Computed values

- Sc$_4$Y$_3$N$_7$ (space group #71): PET-OMat-S+D3(BJ) (machine-learned potential) (remark: without LO-TO splitting) highest phonon wavenumber at q = 0 (without LO–TO splitting) 623 cm^-1
- Mo2B3 (space group Imm2): PBEsol resistivity ρ at 300 K 17 micro-ohm cm
- Hg$_3$In$_3$As$_2$PSe$_3$ (space group #8), biaxial ε$_∥$ = +1.5%, (010) plane: AM05 average volume per atom 29 Å3/atom
- Ag$_4$Cl$_3$Br (space group #121), under uniaxial strain of -0.75% in the [001] direction: MACE-MPA-0 (machine-learned potential) average volume per atom 29 Å3/atom
- Al4NP3 (space group Amm2), at 12 GPa: r2SCAN (remark: without LO-TO splitting) highest phonon wavenumber at q = 0 (without LO–TO splitting) 645 cm^-1
- TiMoCAs (space group #187): r2SCAN density of states within about 0.2 eV of the Fermi energy 0.385 states/eV per atom
- FrInS2 (space group C2/c): MS1 enthalpy of formation -1.0 eV/atom
- MnFePt (space group #44), keeping the MnFeNi lattice: PBEsol (remark: doubtful) density of states within about 0.2 eV of the Fermi energy 0.987 states/eV per atom, mean carrier speed at the Fermi energy 3.439 10⁵ m/s, DOS spin polarization near E$_F$ -23.94 %, maximum spin magnetic moment on a single atom 1.418 μ_B
- Cu2Co2PtNi (space group P4/mmm), -1% biaxial strain in the (001) plane: PBEsol density of states within about 0.2 eV of the Fermi energy 1.101 states/eV per atom, DOS spin polarization near E$_F$ -66.28 %, maximum spin magnetic moment on a single atom 1.714 μ_B, total energy per atom referenced to zero strain 1.588 meV/atom, average in-plane stress (tensile positive) -2.413 GPa
- Bi$_4$Se$_4$I$_3$Cl (space group #8): r²SCAN+D3(BJ) mean interatomic distance between iodine and its 3 nearest neighbouring atoms 3.241 angstrom, mean interatomic distance between chlorine and its 3 nearest neighbouring atoms 2.944 angstrom
- FrBiBr$_6$ (space group #148): r²SCAN+SOC calculated minimum direct band gap 0.427 eV
- CdRhNiPb (space group #216): r2SCAN enthalpy of formation 0.1 eV/atom
- Ba$_2$MgIn$_3$ (space group #8), at p = 0.5 GPa: r2SCAN density of states within about 0.2 eV of the Fermi energy 0.485 states/eV per atom
- TiCoPtAl (space group #119): LDA (remark: doubtful: the average over energy may be far from the value at the Fermi level itself, and can even change the other way) density of states within about 0.2 eV of the Fermi energy 0.548 states/eV per atom
- SrIn2Se4 (space group I422): WC bulk modulus 32 GPa
- TaNi$_5$ (space group #65): HISS average volume per atom 11 Å3/atom
- cubic BaFeO$_3$ (space group #221), biaxial ε$_∥$ = +1.2%, (111) plane: LAK average volume per atom 13 Å3/atom; vs experiment: unstrained BaFeO3 (R3m): volume 13.08 Å³/atom (293 K, diffraction)
- Ga$_6$AlAsSb$_6$ (space group #44), under uniaxial strain of +0.5% in the [100] direction: HSE06 calculated bandgap energy 0.9 eV
- CdGa2GeAs4 (space group I-42m): LDA elastic stiffness constant C$_{44}$ 49.31 GPa, Poisson's ratio (Hill) 0.265, longitudinal wave velocity of the polycrystalline aggregate 4.617 km/s, transverse sound velocity v$_t$ of the polycrystalline aggregate 2.610 km/s, Debye temperature from elastic constants 302.8 K
- CdInBiTe (space group #160): PBEsol G$_H$ 14.41 GPa, Hill-averaged Young's modulus 38.34 GPa, elastic stiffness constant C$_{11}$ 60.25 GPa, elastic stiffness constant C$_{12}$ 28.51 GPa, elastic stiffness constant C$_{13}$ 23.82 GPa, elastic stiffness constant C$_{33}$ 65.39 GPa
- TaNb3S8 (space group R3m): r²SCAN+D3(BJ) density of states within about 0.4 eV of the Fermi energy 0.606 states/eV per atom
- BaPdGa (space group P-6m2): PBEsol (remark: without LO-TO splitting) highest phonon wavenumber at q = 0 (without LO–TO splitting) 185 cm^-1
- Hf$_2$Ti$_2$C (space group #164): HSE06 density of states within about 0.2 eV of the Fermi energy 0.424 states/eV per atom, G$_H$ 90.12 GPa, Hill-averaged Young's modulus 220.2 GPa, elastic stiffness constant C$_{11}$ 287.5 GPa, elastic stiffness constant C$_{12}$ 84.10 GPa, elastic stiffness constant C$_{13}$ 49.92 GPa
- ScNb4Cu (space group P4/mmm), on the lattice of ScZr4Cu: r²SCAN+SOC density of states within about 0.2 eV of the Fermi energy 1.551 states/eV per atom